Ba<sub>3</sub>Pb<sub>2</sub>MgO<sub>8</sub> in Pm, (211) surface
functional: r²SCAN
remark: may be polar
surface energy: 0.61 J/m2

Ba<sub>2</sub>HfO<sub>4</sub> in I4/mmm
functional: r²SCAN+rVV10
volume: 16.6 Å³/atom

TaAlB<sub>4</sub> in P6/mmm
functional: r²SCAN
formation energy: -0.38 eV/atom

cobalt(II) titanate in R3c
functional: r²SCAN
density: 5.05 g/cm³
energy above competing phases: 25 meV/atom
cohesive energy: 6.04 eV/atom
expt.: CoTiO3 (rhombohedral, R-3): density = 5 g/cm³ (298 K)

CaCu<sub>3</sub>Mn<sub>2</sub>Ru<sub>2</sub>O<sub>12</sub> in C2/m
functional: r²SCAN
shear modulus: 107 GPa
Young's modulus: 276 GPa

Mg<sub>5</sub>Ag<sub>3</sub> in I4/mcm, helium interstitial defect (He<sub>i</sub>)
functional: r²SCAN
change of the cell's net moment with one He atom added: 0.00 μB

Rb3(CO3)2 in Pnnm
functional: r²SCAN
remark: the magnetic order is undecided
net magnetic moment: 0.09 μB/atom

Cd<sub>4</sub>GeSe<sub>6</sub> in Cc
functional: r²SCAN
electronic permittivity by r2SCAN: 6.90

Sc4TiCo5 in P4/mmm
functional: r²SCAN
formation energy: -0.32 eV/atom

ScAgIn in P-62m, (10-11) surface
functional: r²SCAN
surface energy: 1.20 J/m2

Rb<sub>2</sub>Zn<sub>3</sub>S<sub>4</sub> in Ibam
functional: the study of doping limits (r²SCAN, against HSE06's band edges)
n-type doping limit below the conduction-band bottom: 0.75 eV
p-type doping limit above the valence-band top: 0.55 eV
higher doping limit: 0.75 eV

LiSbO<sub>2</sub> in C2/c
functional: the RPA on parting layers (on PBEsol's orbitals, with r²SCAN+D4's spacing and relaxation)
exfoliation energy by the RPA: 12.7 meV/Å²

Sr<sub>3</sub>Er<sub>2</sub>O<sub>5</sub>Br<sub>2</sub> in I4/mmm
functional: r²SCAN
density: 5.97 g/cm³
energy above competing phases: 74 meV/atom

titanium tin carbide MAX phase
functional: r²SCAN
net magnetic moment: 0.00 μB/atom

Sr<sub>2</sub>CdTeO<sub>6</sub> in Fm-3m
functional: a hybrid's calculation of manganese's light (HSE06 ΔSCF on r²SCAN+U's structure, scaled to measurement)
energy of Mn²⁺'s emission: 2.239 eV

NiRhAl in P-3m1
functional: r²SCAN
energy of the cheapest swap of two unlike atoms: -0.08 eV

Fe7Ni3 in C2/m, (40-1) surface
functional: r²SCAN
work function: 4.40 eV

NaCu(CO3)(SO4) in P21
functional: r²SCAN+rVV10
formation energy: -1.36 eV/atom

NbNi<sub>6</sub>Te<sub>2</sub> in I4mm
functional: r²SCAN
formation energy: -0.18 eV/atom

Ba<sub>6</sub>Sc<sub>2</sub>Al<sub>4</sub>O<sub>15</sub> in P2/c
functional: DD-RSH-CAM with spin-orbit coupling
theoretical band gap: 6.91 eV

Zr<sub>3</sub>Pd<sub>4</sub> in R-3
functional: r²SCAN
net magnetic moment: 0.00 μB/atom

cadmium diarsenide in I4<sub>1</sub>22
functional: r²SCANh
theoretical band gap: 1.07 eV
expt.: band gap = 1.0 eV (approximate value, crystalline)

ZrGe2 in Cmcm
functional: GGA-PBEsol
volume: 17.8 Å³/atom
expt.: volume = 17.78 Å³/atom (diffraction)

Sn<sub>2</sub>Te<sub>3</sub> in Pnma, (102) surface
functional: r²SCAN+rVV10
surface energy: 0.26 J/m2

tristrontium tungstate in R-3
functional: r²SCAN+rVV10
volume: 15.8 Å³/atom

Sr8Mn3N8 in C2/m
functional: r²SCAN
shear modulus: 35 GPa
Young's modulus: 89 GPa

BaMg<sub>2</sub>Si<sub>2</sub>O<sub>7</sub> in Cmcm
functional: r²SCAN
formation energy: -3.14 eV/atom

HgGa<sub>2</sub>Se<sub>2</sub> in R-3m
functional: r²SCAN
electronic permittivity by r2SCAN: 7.23

sulvanite-type copper vanadium selenide, elements: metals
functional: GGA-PBEsol
energy of the cheapest swap of two unlike atoms: 2.61 eV

CuAlTe2 in I-42d, (110) surface
functional: band alignment (HSE06, as a correction to r²SCAN+rVV10)
limiting barrier from CdTe by HSE06: -0.31 eV
barrier for holes from CdTe by HSE06 at the most stable face: -0.31 eV
barrier for electrons from CdTe by HSE06 at the most stable face: 1.00 eV

Sm2OS2 in P21/c
functional: HSE
remark: 4f levels left out
theoretical band gap: 3.37 eV

yttrium pyrosilicate in P2<sub>1</sub>/m, gold interstitial defect (Au<sub>i</sub>)
functional: the study of a defect (r²SCAN, against HSE06's band edges)
defect's formation energy in mid-gap, under the growth that favours it: 3.47 eV
interstitial's formation energy in mid-gap, from its element: 3.47 eV